{"compound": "ReMoSe4", "space_group": "C2/m, no. 12", "system": "2D sheet, 1L", "method": "PET-OMat-S (machine-learned potential)", "remark": "doubtful: it includes the strain energy of another functional's geometry", "ΔHf [eV per atom]": -0.42}
{"compound": "CO2", "space_group": "P6222, no. 180", "method": "PBE+D3", "remark": "doubtful: it includes the strain energy of another functional's geometry", "ΔHf [eV per atom]": -0.63}
{"compound": "HfSi2N4", "space_group": "Pm", "method": "optB86b-vdW", "remark": "doubtful: it includes the strain energy of another functional's geometry", "ΔHf [eV per atom]": -1.22}
{"compound": "K3BiS4", "space_group": "Cmc21", "method": "DFT (PBE)", "ΔHf [eV per atom]": -0.78}
{"compound": "Hf2CoNiPt2Si4", "space_group": "Cm", "method": "DFT (r2SCAN)", "remark": "doubtful: it includes the strain energy of another functional's geometry", "ΔHf [eV per atom]": -0.76}
{"compound": "ordered PdSe1.75S0.25", "space_group": "R3, no. 146", "method": "PET-OMat-S (machine-learned potential)", "ΔHf [eV per atom]": -0.26}
{"compound": "MgCdZn2O4", "space_group": "Pm", "method": "DFT-LDA", "ΔHf [eV per atom]": -1.76}
{"compound": "Ta2S5", "space_group": "C2/m", "method": "SCAN", "remark": "doubtful: it includes the strain energy of another functional's geometry", "ΔHf [eV per atom]": -0.91}
{"compound": "TiPtSe2Te2", "space_group": "Pm", "system": "sheet, 1 layer", "method": "r2SCAN+D3(BJ)", "ΔHf [eV per atom]": -0.59}
{"compound": "NiCo2Fe", "space_group": "P4/mmm, no. 123", "method": "DFT (PBEsol)", "ΔHf [eV per atom]": -0.02}
{"compound": "IrMn3", "space_group": "P63/mmc, no. 194", "method": "DFT (PBE)", "ΔHf [eV per atom]": -0.17}
{"compound": "Ta2PdTe3Se3", "system": "2D sheet", "method": "MACE-MPA-0 (machine-learned potential)", "ΔHf [eV per atom]": -0.54}
{"compound": "BiMg2Sb3O12", "space_group": "Cmm2, no. 35", "method": "DFT (PBEsol)", "ΔHf [eV per atom]": -1.68}
{"compound": "KF", "space_group": "Fm-3m", "lab value": "formation enthalpy -567 kJ/mol (298.15 K, National Bureau of Standards evaluated thermochemical data)", "method": "DFT (PBEsol)", "ΔHf [eV per atom]": -2.90}
{"compound": "RuNbTi4C3N3", "space_group": "Pm, no. 6", "method": "LAK", "ΔHf [eV per atom]": -0.97}
{"compound": "Mg4SiGe3N8", "space_group": "P1", "method": "DFT (PBE)", "ΔHf [eV per atom]": -0.69}
{"compound": "HgCd4Te2Se3", "space_group": "Cm, no. 8", "method": "PET-OMat-S+D3(BJ) (machine-learned potential)", "ΔHf [eV per atom]": -0.39}
{"compound": "ZrLu", "space_group": "Cm, no. 8", "method": "PET-OMat-S (machine-learned potential)", "ΔHf [eV per atom]": 0.04}
{"compound": "Ca2N", "space_group": "R-3m, no. 166", "method": "DFT-LDA", "remark": "doubtful: it includes the strain energy of another functional's geometry", "ΔHf [eV per atom]": -0.99}
{"compound": "Pt3Te2SSe3", "system": "2D sheet", "method": "DFT (PBEsol)", "ΔHf [eV per atom]": -0.34}
{"compound": "GaInSeTe", "space_group": "R3m, no. 160", "method": "PET-MAD-S 1.6+D3(BJ) (machine-learned potential)", "ΔHf [eV per atom]": -0.55}
{"compound": "ordered Sn0.2Ge0.8Te", "space_group": "R3m, no. 160", "method": "rev-vdW-DF2", "ΔHf [eV per atom]": -0.14}
{"compound": "TaBaNO2", "space_group": "P4/mmm, no. 123", "method": "DFT (PBEsol)", "ΔHf [eV per atom]": -2.42}
{"compound": "Pb2Fe3Hf3Ge", "space_group": "P-6, no. 174", "method": "SevenNet-0 (machine-learned potential)", "ΔHf [eV per atom]": -0.08}